DFT results

C15 TaCr2, (111) plane strained biaxially by +0.75%; DFT (r2SCAN); atomic volume 14 Å3/atom; vs measured: unstrained TaCr2 (P63/mmc): volume = 14.11 Å³/atom (diffraction)
YSF (space group Pnma), -1% biaxial strain in the (001) plane; DFT (LDA); calculated bandgap energy 2.9 eV
Zn6S3TeSe2 (space group C2); DFT (LDA) (remark: doubtful: it includes the strain energy of another functional's geometry); formation energy per atom -0.7 eV atom⁻¹
CoCuAl4 (space group R-3m); revTPSS; atomic volume 15 Å3/atom
ScBiS (space group P4/nmm); hybrid DFT (HSE06); atomic volume 23 Å3/atom
AuCuGa2TeSe3 (space group Cm); DFT (r2SCAN); average distance between Te and its 4 nearest neighbours 2.624 Å; average distance between Se and its 4 nearest neighbours 2.492 Å
chalcopyrite MgGeP2, (100) plane strained biaxially by -1%; DFT (LDA); strain energy 1.372 meV atom⁻¹; mean in-plane normal stress in the tension-positive convention -1.007 GPa
SnSeS (space group P2/m); DFT (LDA); frequency of the lowest Γ-point optical mode (negative values denote imaginary frequencies) 66.88 cm-1
LiTiPtAl (space group F-43m); PET-OMat-S (machine-learned potential); compression modulus 135 GPa
SrCu2Ga (space group C2/m); DFT (LDA) (remark: doubtful); density of electronic states g(E) within roughly 0.4 eV on either side of the Fermi level 0.526 states/eV per atom
Si3Sb4 (space group Fd-3m); DFT (r2SCAN); atomic volume 26 Å3/atom
LaRhGe3 (space group I4mm); hybrid DFT (HSE06); formation energy per atom -0.9 eV atom⁻¹
SnS2 (space group Fd-3m), uniaxial strain ∥ [001]: -2.4%; hybrid DFT (HSE06) (remark: without LO-TO splitting); top zone-centre optical mode 330 cm-1; vs measured: unstrained SnS2 (P-3m1): highest zone-centre phonon = 339 cm⁻¹ (single crystal, room-temperature far-infrared reflectivity)
Gd3CuO6 (space group P-1); DFT (PBEsol) (remark: without LO-TO splitting); top zone-centre optical mode 625 cm-1
ScInAlN3 (space group P3m1), at 4 GPa; DFT (r2SCAN) (remark: without LO-TO splitting); top zone-centre optical mode 698 cm-1
TaRu2Sb (space group P4/mmm); PBEsol+DMFT; largest screened d-shell local moment in the paramagnetic phase 0.101 Bohr magnetons; largest instantaneous d-shell magnetic moment 1.482 Bohr magnetons; quasiparticle mass renormalization 1.093
Sr4SbBiO (space group I4mm); DFT (PBEsol); me* 0.20 m₀
Cs2ZrF6 (space group P-3m1); HSE06+BSE; binding energy Eb of the lowest-energy direct exciton 3.415 eV; energy of the lowest optically active exciton 6.713 eV; 589 nm refractive index with excitonic contributions included 1.618
V2Pt3Zn (space group P4/mmm), +0.75% uniaxial strain along [001]; DFT (PBEsol); density of electronic states g(E) within roughly 0.2 eV on either side of the Fermi level 0.597 states/eV per atom; strain energy 0.619 meV atom⁻¹; σ (uniaxial, tension positive) 2.001 GPa
Rb2Zn2OSe2 (space group C2/m), uniaxial strain ∥ [100]: +1%; DFT (PBEsol); static εr 10
Cs2AuBr (space group R-3m); SevenNet-0 (machine-learned potential); VRH shear modulus G 2.05 GPa; Hill Young's modulus EH 5.72 GPa; C11 13.49 GPa; C12 7.35 GPa; C13 8.73 GPa; C33 8.64 GPa
Ga2BAs3 (space group I-4m2), (001) plane strained biaxially by -1.5%; MS-PBEl; strain energy 4.322 meV atom⁻¹; mean in-plane normal stress in the tension-positive convention -2.596 GPa
CrNi5 (space group Cmmm), in the unit cell of WNi5; optB86b-vdW; calculated bandgap energy 0.0 eV
Gd2In (space group P63/mmc); hybrid DFT (HSE06); density of electronic states g(E) within roughly 0.4 eV on either side of the Fermi level 0.704 states/eV per atom; spin polarisation near the Fermi level 42.45 %; largest local spin magnetic moment μ_spin 7.469 Bohr magnetons
ordered Mg0.5Zn0.5O (space group R3m); DFT (PBEsol); frequency of the lowest Γ-point optical mode (negative values denote imaginary frequencies) 117.1 cm-1; κl,avg (300 K) 41.84 W m⁻¹ K⁻¹; κph(300 K) perpendicular to the c axis 47.53 W m⁻¹ K⁻¹; κL,c(300 K) 30.47 W m⁻¹ K⁻¹; average lattice thermal conductivity of the isotopically pure crystal at 300 K 45.60 W m⁻¹ K⁻¹
Ti2Cr (space group Cmcm); PET-MAD-S 1.6 (machine-learned potential) (remark: without LO-TO splitting); top zone-centre optical mode 272 cm-1
ordered Ba0.5Sr0.5InN (space group Imma); DFT (PBEsol); atomic volume 22 Å3/atom
RbRhSe2 (space group R-3m); WC; atomic volume 24 Å3/atom
Ba2Sr2As2O (space group I4/mmm); DFT (PBEsol) (remark: without LO-TO splitting); top zone-centre optical mode 317 cm-1
Zr2CO (space group R-3m); DFT (LDA); calculated bandgap energy 0.0 eV
ordered PbZnS1.5Se0.5 (space group P3m1); WC; harmonic average of the effective mass of holes over crystal directions 0.596 m₀
ordered Sn0.5Ge0.5O2 (space group P2/c); PET-OMat-S (machine-learned potential); atomic volume 11 Å3/atom